First-principles data

formula	space group	system	functional	remark	result	measured
Mn₂GeSe₄	No. 121	-	SevenNet-0 (machine-learned potential)	not the ground state	atomic volume 27 Å³/atom	Mn2GeSe4 (Pnma): volume 23.35 Å³/atom (diffraction)
Fe₈Zn	No. 139	-	HSE06	-	density of states within about 0.2 eV of the Fermi energy 0.413 states/eV per atom; spin polarisation of the electronic states near the Fermi level -39.46 %; max. atomic spin moment m_s 3.031 Bohr magnetons	-
Ta₂W₃Mo₂	No. 12	neutral Ta-on-W antisite defect (Ta_W) (14-fold site), 28-atom cell	PBEsol	-	density of states within about 0.4 eV of the Fermi energy 0.558 states/eV per atom	-
Ti₆GaSn₂	No. 157	neutral Sn interstitial (Snᵢ), 27-atom cell, from the pure elements	LDA	doubtful: it includes the strain energy of another functional's geometry	formation energy E_f 2.9 eV	-
perovskite YGaO₃	No. 62	Sc on the Y site (Sc_Y), 1 in 8	r2SCAN	-	substitutional energy 0.7 eV	-
TaWN	No. 157	neutral vacant N site (Va_N) (site 1 of 2), 27-atom cell	LAK	-	density of states within about 0.4 eV of the Fermi energy 0.436 states/eV per atom	-
Ag₅SbS₄	No. 36	Cd on the Sb site (Cd_Sb), 1 in 4	HSE06	doubtful: a missing or small moment may come from starting with too little spin, or none	theoretical ε(lowest unoccupied) − ε(highest occupied) 0.000 eV	-
MgCu₅	No. 216	Zn on the Mg site (Zn_Mg), 1 in 4	revTPSS	doubtful: it includes the strain energy of another functional's geometry	substitutional energy 0.6 eV	-
NaLiSn₂Br₆	No. 146	Bi on the Sn site (Bi_Sn) (site 1 of 2), 1 in 6	LDA	-	total magnetization of the cell 1 Bohr magnetons; max. atomic spin moment m_s 0.406 Bohr magnetons	-
3C-barium ruthenate	-	-	PBEsol	-	net magnetization 0.3 Bohr magnetons per atom	saturation moment per atom 0.16 μB (3C cubic perovskite)
MgAu2ZnAl	P3m1	-	PBEsol	-	density of states within about 0.4 eV of the Fermi energy 0.245 states/eV per atom	-
LaY₅Al₄	No. 123	(101)-oriented surface, 10.5 Å film	HSE06	doubtful: it includes the strain energy of another functional's geometry	surface energy γ 1.2 J/m2	-